Crystal, Space group, Case, expt., Theory, Remark, Result
Ag₂TeO₃ (silver(I) tellurite), "P2₁/c, No. 14", -, -, HSE06+D3, -, calculated minimum direct band gap 3.34 eV; calculated band-gap energy (incl. SOC) 3.19 eV; mass per unit volume 7.42 g/cm3; decomposition energy (negative if stable) 66 meV atom⁻¹
Li₂ZnSnS₄, "Pc, No. 7", -, -, "the study of doping limits (r2SCAN, against HSE06's band edges)", -, "n-type doping limit below the conduction band minimum 0.97 eV; p-type pinning level E_pin − E_VBM 0.89 eV; max(n-type doping limit below CBM, p-type doping limit above VBM) 0.97 eV"
Na₂Mo₃Te₃O₁₆, "C2, No. 5", -, -, r²SCAN, -, mass per unit volume 4.78 g/cm3; decomposition energy (negative if stable) 8 meV atom⁻¹; E_coh 4.72 eV atom⁻¹
ZnBe2Se3, Cc, -, -, r2SCAN+rVV10, no self-trapped carrier was found, EST (hole) 0.00 eV
Ca2Mo3O8, P-1, (010) surface, -, r2SCAN+U+rVV10, -, ionisation energy 4.81 eV
Cs₄Ca₃F₁₀, "I4/mmm, No. 139", -, -, "r2SCAN+U, scaled to measurement", -, photoluminescence (PL) emission energy of divalent manganese from r2SCAN with a Hubbard U correction 2.15 eV
Sr₆ScGa(BO₃)₆, "R3̄, No. 148", -, -, G0W0@r2SCAN, -, calculated G0W0 band gap 7.86 eV
HfTeSe₄, "P2/m, No. 10", -, -, optB86b-vdW, -, atomic volume 26.6 A^3/atom
RbAuTe, "Pmma, No. 51", -, volume 36.20 Å³/atom (diffraction), r²SCAN, -, atomic volume 37.1 A^3/atom
Hf₇Zr₈WO₃₂, "I4̄2m, No. 121", -, -, r²SCAN, the magnetic order is undecided, maximum local magnetic moment 0.92 Bohr magnetons; magnetic polarization J 0.04 T; E(lowest non-FM order) − E(FM) 0.0 meV per magnetic atom
monoclinic HfO2, P21/c, -, -, a fit to the RPA's screening (on r2SCAN's bands), -, inverse screening length μ 1.50 Å⁻¹
Y₂Co₃Si, "R3̄m, No. 166", "(011̄5) face, NM calculation", -, GGA-PBEsol, -, γ_surf 1.66 J m-2
Ba₁₅SnTe₈O₄₀, "P1, No. 1", -, -, r2SCANh, -, calculated band-gap energy (incl. SOC) 3.68 eV; mass per unit volume 6.35 g/cm3; decomposition energy (negative if stable) 63 meV atom⁻¹
LiAlF4, P21/c, -, -, r2SCAN+rVV10, -, magnetic moment per atom 0.00 Bohr magnetons per atom
Ga₃O₃N, "Imm2, No. 44", -, -, "the study of doping limits (r2SCAN, against HSE06's band edges)", -, p-type pinning level E_pin − E_VBM 2.66 eV; n-type doping limit below the conduction band minimum -0.17 eV
RbLiS, P4/nmm, (001) surface, -, r2SCAN+rVV10, -, γ_surf 0.23 J m-2
CsCuO, "Cmcm, No. 63", (110) face, -, r²SCAN, -, electron affinity χ from a semilocal functional 0.40 eV; E_vac − E_VBM (semilocal DFT) 1.84 eV
Na₃Sr₂TaO₆, "C2/m, No. 12", -, -, r²SCAN, without LO-TO splitting, highest-frequency Γ mode without LO–TO splitting 661 1/cm
La₃Ir₂, "R3̄, No. 148", -, -, GGA-PBEsol, -, mass per unit volume 10.41 g/cm3; decomposition energy (negative if stable) 0 meV atom⁻¹; DOS(EF) 0.79 per eV per atom
Rb₂Ga₄O₇, "P3̄1m, No. 162", -, -, r²SCAN, -, magnetic moment per atom 0.00 Bohr magnetons per atom
L12 Cu₃Al, "Pm3̄m, No. 221", copper self-interstitial (Cuᵢ), -, r²SCAN, -, Cu binding energy (one added atom) -2.88 eV; relaxation volume of one Cu interstitial 21.3 Å³; net cell magnetic moment change ΔM for one added Cu atom 0.00 Bohr magnetons
NiCu₃, "Cmmm, No. 65", -, -, r²SCAN, the magnetic order is undecided, maximum local magnetic moment 0.40 Bohr magnetons; magnetic polarization J 0.09 T; absolute spin polarisation at the Fermi level 21 %; E(lowest non-FM order) − E(FM) 0.0 meV per magnetic atom
GaZr₄N₃, "P6₃/mmc, No. 194", -, -, GGA-PBEsol, -, ΔHf -1.62 eV atom⁻¹
Ag₂MgGeTe₄, "I4̄, No. 82", neutral silver vacancy (V_Ag), -, r²SCAN, -, vacancy-induced change in total magnetic moment 0.00 Bohr magnetons
Rh₆AuIn₅, "Cmmm, No. 65", (100) face, -, r²SCAN, -, γ_surf 1.42 J m-2
HfSe₅, "Cmcm, No. 63", -, -, HSE06, without spin-orbit coupling, calculated band gap 0.00 eV
LaPdP, "P6₃/mmc, No. 194", -, -, r²SCAN, -, atomic volume 21.1 A^3/atom
Bi2Mg4O9, P-3c1, (0001) surface, -, r2SCAN+rVV10, -, γ_surf 1.46 J m-2
CePt2Si2, P4/nmm, (103) surface, -, r²SCAN, -, workfunction 3.98 eV
trirutile cobalt(II) antimonate, -, -, -, r²SCAN, -, magnetic moment per atom 0.00 Bohr magnetons per atom
GaAl₄Sb₅, "Imm2, No. 44", -, -, r²SCAN, -, ΔHf -0.26 eV atom⁻¹
Ba₂Sn₃O₈, "C2/m, No. 12", -, -, r²SCAN, -, depth of the hole polaron level 1.85 eV; EST (hole) 0.63 eV